Simulation summary

NiO2 (R-3m), sheet, 2 layers / rVV10 / calculated band gap: 0.99 eV
Cs2LiBi (Cmcm, No. 63), neutral Li interstitial, 32 atoms per supercell / DFT (r2SCAN) / max. displacement of host atoms: 0.706 Å
ordered Hf0.75Zr0.25S0.5Se1.5, two-dimensional crystal / HSEsol / calculated maximum gap around the Fermi energy: 1.401 eV / calculated energy gap between occupied and unoccupied states: 1.401 eV
Pd2CuIn(100) (I4/mmm, No. 139), 4.1 Å thick layer / DFT (r2SCAN) / mean NN distance: 2.640 Å / vertical distance between the film's topmost and bottommost nuclei: 2.435 Å / smallest interatomic separation: 2.593 Å
α-tin (Fd-3m, No. 227) / r²SCAN-L / mean atomic volume: 35.6 Å^3/atom [experiment: volume = 34.19 Å³/atom (diffraction)]
Pt2Ge (P31m, No. 157), Rh-for-Ge substitution (site 1 of 2), substitution level 1/9 / PET-OMat-S (machine-learned potential) / ΔE_sub: 1.93 eV
ScHf2B6 (P-31m, No. 162), W-for-Hf substitution, substitution level 1/12 / hybrid DFT (HSE06) (remark: doubtful: it includes the strain energy of another functional's geometry) / ΔE_sub: 1.62 eV
BaMgO2(001) (Pnma, No. 62), 6.0 Å thick layer / hybrid DFT (HSE06) / EA: 1.69 eV
HfS3 (P21/m), Zr substituting for Hf, 1 in 12 / optB88-vdW / calculated maximum gap around the Fermi energy: 1.121 eV / calculated energy gap between occupied and unoccupied states: 1.121 eV [experiment: undoped HfS3 (P21/m): band gap = 1.95 eV]
Na3Sr3P2Sb (P-62m, No. 189) / SCAN / calculated band gap: 1.35 eV
PdZnIn4(101) (P4/mmm, No. 123), 3.7 Å thick layer / DFT (r2SCAN) / γ_surf: 0.65 J/m2
AgIn2AsTe2 (I-4m2, No. 119) / optB88-vdW / calculated band gap: 0.00 eV
VRh8, (100) surface slab, ≈8-Å-thick layer, film plane {110} in the underlying cubic frame, outermost Rh exchanged for Ni / DFT (PBEsol) / mean NN distance: 2.459 Å / thickness t measured between outermost atomic centres: 6.288 Å / nearest-neighbour distance from a substitution site to the rest of the slab: 2.399 Å
simple hexagonal graphite (carbon), neutral H interstitial defect, 72-site supercell, all Δμ = 0 relative to the elemental phases / rev-vdW-DF2 / formation energy: 2.80 eV
scrutinyite (lead dioxide), Mg-for-Pb substitution, x_Mg = 12.5% / DFT (r2SCAN) / unit-cell edge length a: 4.875 Å / unit cell dimension b: 6.065 Å / lattice parameter c: 5.513 Å / mean dopant–neighbour distance over the 6 closest atoms: 2.076 Å / relative change in mean atomic volume: -1.429 %
Zr6ZnSb2(10-10) (P-62m, No. 189), 6.6 Å thick layer / DFT (PBEsol) / workfunction: 3.82 eV